hexagonal SiO$_2$ (P6$_2$22, No. 180) | BLYP | calculated smallest direct gap 5.686 eV [observed: SiO2 (P42/mnm): optical gap 8.75 eV (single crystal, 290 K, optical absorption threshold)]
InTe, freestanding sheet | DFT (PBE) | calculated smallest direct gap 1.549 eV
trigonal LuCuNBr (P3m1, No. 156) | GW (G0W0 from PBE) (remark: doubtful) | calculated smallest direct gap 2.377 eV
In$_2$S$_3$, freestanding sheet | PBE+D3 | calculated smallest direct gap 1.230 eV
tetragonal Ba$_2$MgCl$_4$I$_2$ (I4/mmm, No. 139), at 1 GPa | HSE06@PBE | calculated smallest direct gap 4.683 eV
HgZnS2 (Cm), -3% uniaxial strain along [010] | HSE06@PBE | calculated smallest direct gap 1.361 eV
monoclinic AlBP$_2$ (Pm, No. 6), -0.5% uniaxial strain along [001] | DFT (PBE) | calculated smallest direct gap 0.690 eV
orthorhombic AlB$_3$N$_3$As (Pmm2, No. 25) | optB88-vdW | calculated smallest direct gap 0.962 eV
Hf3ZrO8 (Pmm2), on the lattice of Hf3GeO8 | HSE06@PBE | calculated smallest direct gap 6.466 eV
triclinic Mg$_2$Zn$_2$Si$_4$P$_3$N$_5$ (P1, No. 1), +2% uniaxial strain along [100], other dimensions held | hybrid DFT (HSE06) | calculated smallest direct gap 2.868 eV
SnZn3S4 (Pm) | DFT-LDA (remark: doubtful: it relaxed to a cell whose proportions differ from the given one's by over 8%) | calculated smallest direct gap 1.457 eV
monoclinic GaAlO$_3$ (C2/m, No. 12) | DFT-LDA | calculated smallest direct gap 3.421 eV [observed: GaAlO3 (alloy, R-3c): band gap 6.45 eV (film, XPS energy-loss onset)]